DFT results

Q: What does optB86b-vdW give for rhombohedral Ca2N (dicalcium nitride) (R-3m)?
A: The formation energy is -0.91 eV per atom.

When V5Ge3 (I4/mcm) is measured, the formation enthalpy is -331.8 kJ/mol, or -0.4299 eV/atom (tetragonal, 298 K).
Task: estimate the BLYP result for V5Ge3 (I4/mcm).
Answer: formation energy -0.20 eV per atom

Q: What does LDA give for monoclinic CaAlSiN3 (CASN) (Cc)?
A: The volume is 11.4 Å³ per atom.

In experiments on CaTiSiO5 (C2/c), the volume is 11.49 Å³/atom (diffraction).
Q: What does revTPSS give for sphene (calcium titanium silicate) (C2/c)?
A: The volume is 11.6 Å³ per atom.